{"formula": "C20H14N2O8", "sg": "P-1", "case": "at 8 GPa", "xc": "optPBE-vdW", "volume [Å³/atom]": 8, "measured": "C20H14N2O8 (P-1) at ambient pressure: volume = 9.84 Å³/atom (296 K, diffraction)"}
{"formula": "C2H8ClNOGe", "sg": "P-1", "xc": "r²SCAN+D3(BJ)", "volume [Å³/atom]": 11}
{"formula": "C5H5FAtN", "sg": "P2_1/m", "xc": "rVV10", "volume [Å³/atom]": 14}
{"formula": "GaNaSb", "sg": "C2/m", "xc": "DFT (PBEsol)", "volume [Å³/atom]": 28}
{"formula": "Sn2WTaS8", "sg": "P3m1", "xc": "rVV10", "volume [Å³/atom]": 21}
{"formula": "IrMoTaMn", "sg": "F-43m", "xc": "DFT (r2SCAN)", "remark": "doubtful", "volume [Å³/atom]": 15}
{"formula": "Ti4CoAg8Al3", "sg": "P4/mmm", "case": "at 8 GPa", "xc": "DFT (r2SCAN)", "volume [Å³/atom]": 15}
{"formula": "La2C2N4ClF", "sg": "Pm", "xc": "DFT (r2SCAN)", "volume [Å³/atom]": 15}